Computed values

orthorhombic AlB5As6 (space group Amm2), at 1 GPa; GFN1-xTB (tight binding); volume per atom: 16.9 Å^3/atom
dhcp silver; DFT-LDA; N(E_F): 0.264 states/eV per atom
rhombohedral TaCrC2 (space group R-3m); DFT (PBEsol); formation enthalpy: -0.24 eV per atom
orthorhombic PbMoCSn (space group Pmm2); DFT-LDA; density of states within about 0.2 eV of the Fermi energy: 0.588 states/eV per atom; avg. Fermi velocity v_F: 3.820 10⁵ m/s
rhombohedral Si7C3Ge4 (space group R3m), -2% biaxial strain in the (0001) plane; DFT-LDA; density of states within about 0.4 eV of the Fermi energy: 0.166 states/eV per atom
tetragonal ZnTaNbO6 (space group P42nm); PET-OMat-S (machine-learned potential); volume per atom: 11.9 Å^3/atom
PbBr2 (space group Cmce), +1% biaxial strain in the (001) plane, other dimensions held; HSE06 hybrid DFT; theoretical minimum direct band gap: 3.491 eV [lab value: unstrained PbBr2 (Pnma): optical gap = 3.97 eV (8 K, polarized reflectance)]
Hf2ZrTi2N5 (space group Imm2), +0.8% biaxial strain in the (100) plane; r2SCAN meta-GGA; volume per atom: 11.0 Å^3/atom
A15 Nb3Pt; DFT (PBEsol); volume per atom: 16.8 Å^3/atom [lab value: volume = 17.16 Å³/atom (diffraction)]
trigonal PtNi2Si6 (space group P-3m1), on the lattice of CoNi2Si6; rVV10; density of states within about 0.2 eV of the Fermi energy: 0.273 states/eV per atom
β-tin nitride, started as P63; DFT (PBEsol); theoretical density: 5.897 g/cm3; average nearest-neighbor distance: 2.030 angstrom; unit-cell parameter a: 8.831 angstrom; length of lattice vector c: 3.436 angstrom; minimum Sn–neighbor distance d_min: 2.025 angstrom [lab value: Sn3N4 (γ, spinel, Fd-3m): density = 7.42 g/cm³]
rhombohedral NaAlSSe (space group R3m); PET-MAD-S 1.6 (machine-learned potential); volume per atom: 25.6 Å^3/atom